Q: What does the learned potential PET-MAD, at its own relaxed structure and not DFT's give for Ag2PtZrO5 (No. 79)?
A: The V0 (MLIP-relaxed structure) is 13.60 A^3/atom, the MLIP formation energy (MLIP-relaxed structures) is -1.346 eV/atom and the MLIP energy above competing phases (MLIP-relaxed structures) is 178 meV/atom.

Task: estimate the the learned potential PET-MAD, at its own relaxed structure and not DFT's result for CuSnP (I-4).
Answer: V0 (MLIP-relaxed structure) 20.06 A^3/atom, MLIP formation energy (MLIP-relaxed structures) 0.149 eV/atom and MLIP energy above competing phases (MLIP-relaxed structures) 240 meV/atom

Q: What does the learned potential PET-MAD, at its own relaxed structure and not DFT's give for Ca2RuIn (No. 62)?
A: The V0 (MLIP-relaxed structure) is 25.71 A^3/atom, the MLIP formation energy (MLIP-relaxed structures) is -0.123 eV/atom and the MLIP energy above competing phases (MLIP-relaxed structures) is 235 meV/atom.

In experiments on As2S3 (P21/c), the volume is 23.38 Å³/atom (diffraction). In experiments on As2S3 (α, orpiment, P21/c), the formation enthalpy is -85.8 kJ/mol, or -0.178 eV/atom (298.15 K).
Q: What does the learned potential PET-MAD, at its own relaxed structure and not DFT's give for arsenious sulfide (No. 7)?
A: The V0 (MLIP-relaxed structure) is 27.98 A^3/atom, the MLIP formation energy (MLIP-relaxed structures) is -0.138 eV/atom and the MLIP energy above competing phases (MLIP-relaxed structures) is 21 meV/atom.